Calculated properties

* SrCd<sub>2</sub>PSb in No. 156, (11-20) surface plane, 4.5 Å thick layer: DFT (PBEsol) electron affinity 3.3 eV
* KNaH<sub>2</sub>SeS in No. 6: DFT (PBE) (remark: doubtful: the cell and its end members may not have kept one structure) energy of mixing from KNaH2S2 and KNaH2Se2 in the Pm structure -1.807 meV/atom
* ScInGa2O6 in P-3m1, neutral Sc interstitial, 30-atom cell, from the pure elements: DFT (PBEsol) formation energy 3.0 eV
* rutile CrO2 in P42/mnm, (100) surface, 4.4 Å film: DFT (PBEsol) (remark: doubtful: differences from other cells or methods may come from unequal k-meshes, smearings or other settings) largest spin moment on one atom 1.622 μB
* ZrNiSn in No. 119, with -1% equibiaxial strain applied parallel to (001): DFT-LDA theoretical widest gap near the Fermi level 0.584 eV, theoretical gap between filled and empty levels 0.584 eV; vs observed: unstrained ZrNiSn (F-43m): band gap = 0.46 eV (activation of high-temperature resistivity)
* Zn2Ge2AsP3 in C2: PET-OMat-S (machine-learned potential) transverse speed of sound in a polycrystal 3.260 km/s, elastic Debye temperature 388.4 K
* Sc2InN3 in Immm, (001) surface, 19.4 Å film: DFT-LDA ionization energy 3.7 eV
* ScInAlBP<sub>4</sub> in No. 8: PET-OMat-S (machine-learned potential) volume 19 Å³/atom
* w-BN in P63mc, (11-20) surface, 6.4 Å film: DFT (PBEsol) ionization energy 6.5 eV
* ε-Ti<sub>2</sub>N in No. 136, neutral vacant nitrogen site (Va<sub>N</sub>), cell size N<sub>atoms</sub> = 24: TPSS density of states within about 0.4 eV of the Fermi level 0.626 states/eV per atom
* Ge4H, sheet, with Br for the outermost H: MS2 electron affinity 5.3 eV
* WMoSSe<sub>3</sub> in No. 8, 2D sheet, thickness of 2 layers: HSE06@PBE ionization energy 5.5 eV
* Mo<sub>3</sub>TlTe<sub>3</sub> in No. 176, (0001) surface plane, 6.8 Å thick layer: DFT (PBEsol) surface energy 0.9 J/m2
* Pd<sub>2</sub>Ni<sub>2</sub>SiGe<sub>3</sub> in No. 6, manganese atom occupying a nickel lattice site (Mn<sub>Ni</sub>) (next to 4 Ge, 4 Pd and 2 Si), ε<sub>biaxial</sub> = +3%, strain plane (001) in the ordered-cell basis, Mn doping level 12.5%: DFT (PBEsol) lattice constant a 5.649 Å, lattice constant b 3.590 Å, lattice constant c 5.770 Å, mean distance from the doped site to its 10 nearest neighbours 2.640 Å, change in volume per atom 0.395 %
* GeTe in No. 72, 2D sheet, 1L: rev-vdW-DF2 cleavage energy 0.2 J/m2
* HfO<sub>2</sub>, (100)-cut slab, around 10 Å in thickness: HSE06@PBE theoretical smallest direct gap 6.070 eV